When ZrSSe (space group P3m1) is calculated with rev-vdW-DF2, the calculated band gap is 0.46 eV. Experiment gives ZrSSe (alloy, P-3m1) a band gap of 1.32 eV (optical absorption).

When a neutral Cl vacancy defect in a sheet of Cu₂WP₂Cl₂ (28-atom supercell, referenced to the pure elements) is calculated with r2SCAN+rVV10 (remark: doubtful: it includes the strain energy of another functional's geometry), the defect formation energy is 3.20 eV.

When orthorhombic ordered W₀.₅Mo₀.₅ (space group Cmmm) is calculated with GGA-PBEsol, the cell volume per atom is 15.5 Å3/atom.

We ran GGA-PBEsol on the (112̄0) facet of rhombohedral calcium phosphide (Ca₂P) (space group R3̄m) (film thickness 18.7 Å) and found that its average DOS within approximately ±0.2 eV of the Fermi level is 0.546 states/eV per atom.

We ran GGA-PBE on monoclinic gallium scandium aluminum oxide (Ga₂ScAlO₆) (space group Cm) and found that its ρ is 4.569 g/cc, its average nearest-neighbor distance is 1.892 Å, its cell parameter a is 12.52 Å, its b is 3.099 Å, its c is 5.920 Å and its angle β between the conventional lattice vectors a and c is 103.4 deg.

We ran r²SCAN on Al replacing Ge (site 2 of 2) in tetragonal HfZrGe₂O₈ (space group I4̄) (site fraction 1/4) (remark: doubtful: it includes the strain energy of another functional's geometry) and found that its ΔE_sub is -1.23 eV.

We ran GGA-PBE on the (100) facet of tetragonal yttrium scandium indium nitride (Y₂ScInN₄) (space group I4/mmm) (film thickness 11.9 Å) and found that its electron affinity is 3.12 eV.

When N replacing O (5-fold site) in tetragonal YBaCuFeO₅ (space group P4mm) (with 10% nitrogen) is calculated with GGA-PBEsol (remark: doubtful), the average DOS within approximately ±0.4 eV of the Fermi level is 0.294 states/eV per atom and the DOS spin polarization near EF is -4.46 %.